First-principles data

tetragonal YRh2P2 (P4/nmm, tetragonal) | PBEsol+SOC | electronic DOS in a window of about ±0.2 eV centered on the Fermi energy 0.504 states/eV per atom
tetragonal SiO2 (I41/amd, tetragonal) | HSE06+BSE | Eb (lowest direct exciton) 0.727 eV | index of refraction at 589 nm (excitons included) 1.738; vs experimental value: SiO2 (amorphous): refractive index = 1.45 (infrared); SiO2 (α-quartz, P3121): exciton binding energy = 0.6 eV (single crystal, approximate, absorption edge minus first exciton peak)
orthorhombic Sc5AsS4 (Immm, orthorhombic) | HSE06 | volume per atom 18.0 Å³/atom
tetragonal La2AsPO8 (I-4, tetragonal), uniaxial strain ε = +2% along [100] | HSE06 | calculated lowest direct bandgap 6.512 eV | strain-induced change in total energy 1.822 meV atom⁻¹ | uniaxial normal stress (compression negative) 2.249 GPa
orthorhombic Pb5STe2Se2 (Imm2, orthorhombic), uniaxial strain ε = +1.5% along [010] | B1WC | calculated lowest direct bandgap 1.002 eV
rhombohedral Hf3Si3N8 (R3, rhombohedral) | PBEsol (remark: doubtful) | electron effective mass m* 1.03 m_e
monoclinic AgInTeSe (C2, monoclinic) | r²SCAN | volume per atom 31.0 Å³/atom
NbS2 (P63/mmc) | LDA (remark: doubtful: it includes the strain energy of another functional's geometry) | formation energy from the elements -1.24 eV per atom; vs experimental value: NbS2 (phase not stated): formation enthalpy = -356 kJ/mol, or -1.23 eV/atom (298.15 K)
hexagonal URhIn (P-62m, hexagonal), (0001) biaxial strain, ε = +0.5% | MACE-MPA-0 (machine-learned potential) | volume per atom 21.0 Å³/atom
orthorhombic MnAlGe (Pmmn, orthorhombic), up-down-up-down spin configuration | r²SCAN (remark: doubtful) | ΔE vs. the calculation with initially parallel spins 95.35 meV per Mn atom
cubic CrIr3 (Pm-3m, cubic), uniaxial strain ε = +1.5% along [111] | TPSS | volume per atom 13.9 Å³/atom
orthorhombic MnFeGe (Pmmn, orthorhombic), (001) in-plane biaxial strain of +2.4%, no out-of-plane cell relaxation | LDA | strain-induced change in total energy 16.45 meV atom⁻¹ | mean in-plane stress σ∥ (positive = tensile) 8.559 GPa
LaGeNbO6 (P-31c) | r²SCAN | formation energy from the elements -2.83 eV per atom
tetragonal Sc4LiAg3 (P4/mmm, tetragonal) | HSE06 | electronic DOS in a window of about ±0.2 eV centered on the Fermi energy 0.656 states/eV per atom
Cu2MoO4 (C2/c) | r²SCAN | volume per atom 14.0 Å³/atom
cubic Ga4Sb3N (Pm-3m, cubic) | BEEF-vdW | formation energy from the elements 0.52 eV per atom
rhombohedral Rh3Tl4 (R-3m, rhombohedral) | PBEsol | volume per atom 19.4 Å³/atom
orthorhombic Nb5In3 (Cmmm, orthorhombic), using the Hf5In3 cell parameters | LDA | calculated band-gap energy 0.00 eV
rhombohedral Hf4Ru2NiGa (R-3m, rhombohedral) | r²SCAN | electronic DOS in a window of about ±0.2 eV centered on the Fermi energy 0.649 states/eV per atom
mitrofanovite Pt3Te4 (R-3m) | rev-vdW-DF2 | density 10.97 g cm⁻³ | avg. NN distance rNN 2.730 Å | length of lattice vector a 3.950 Å | unit-cell edge length c 36.82 Å | average Pt-site bond length (6 nearest neighbors) 2.759 Å; vs experimental value: a = 3.988, c = 35.39 Å (diffraction)
cubic Rb2LiNiF6 (Fm-3m, cubic), AFM, alternating (111) planes | PBEsol | maximum spin magnetic moment on a single atom 0.780 Bohr magnetons | E − E(FM start) 17.57 meV per Ni atom
rhombohedral TiSeHBr (R3m, rhombohedral), using the HfSeHBr cell parameters | r2SCAN+D3(BJ) | B0 24 GPa
monoclinic Mn2Fe3Co2 (Cm, monoclinic) | MEAM (force field) (remark: doubtful: this method may have relaxed the cell to another structure than the given one) | lowest optical phonon frequency at Γ (imaginary shown as negative) 37.78 cm-1
cubic SnTe, uniaxial strain ε = +1% along [111] | HSE06 | absorption edge at α = 10 μm⁻¹ 0.856 eV | R(589 nm) 76.39 % | n(589 nm) 3.915 | extinction coefficient κ (λ = 589 nm) 6.494 | n(193 nm) 1.476 | extinction coefficient κ (λ = 193 nm) 1.421; vs experimental value: unstrained SnTe (Fm-3m): refractive index = 6.5 (at 1000 nm, 298 K)
orthorhombic TiTaIrNi5 (Pmm2, orthorhombic) | LDA | calculated band-gap energy 0.00 eV
monoclinic Cu4Cd2SnSiS2Se6 (Cm, monoclinic), uniaxially strained by +3% along [001], zero transverse strain | r2SCAN0 | calculated lowest direct bandgap 2.009 eV
Ag3AsS4 (Pmn21), at 0.5 GPa | r²SCAN (remark: doubtful) | hole effective mass mh* harmonically averaged over directions 0.631 m_e
rhombohedral Zr2Ni3Cu3 (R32, rhombohedral) | MACE-MPA-0 (machine-learned potential) | Hill shear modulus 32.08 GPa | isotropic Young's modulus in the Voigt–Reuss–Hill (VRH) scheme 89.70 GPa | elastic stiffness constant C11 188.5 GPa | elastic stiffness constant C12 116.3 GPa | elastic stiffness constant C13 126.4 GPa | elastic stiffness constant C33 210.5 GPa
hexagonal WN (P63mc, hexagonal), (0001) biaxial strain, ε = +1.6% | PET-OMAD-S (machine-learned potential) | strain-induced change in total energy 8.003 meV atom⁻¹ | mean in-plane stress σ∥ (positive = tensile) 7.466 GPa
Hf3ScAs2 (P-4m2) | RPA@r2SCAN | formation energy from the elements -0.71 eV per atom
hexagonal PdNi5 (P-62m, hexagonal) | PBEsol | electronic DOS in a window of about ±0.2 eV centered on the Fermi energy 1.963 states/eV per atom | electron spin polarization in an energy window around EF -84.11 % | Hill shear modulus 74.70 GPa | isotropic Young's modulus in the Voigt–Reuss–Hill (VRH) scheme 201.3 GPa | elastic stiffness constant C11 334.2 GPa | elastic stiffness constant C12 171.4 GPa
tetragonal Sr4MgO5 (I4/mmm, tetragonal) | r²SCAN | electron effective mass m* 0.59 m_e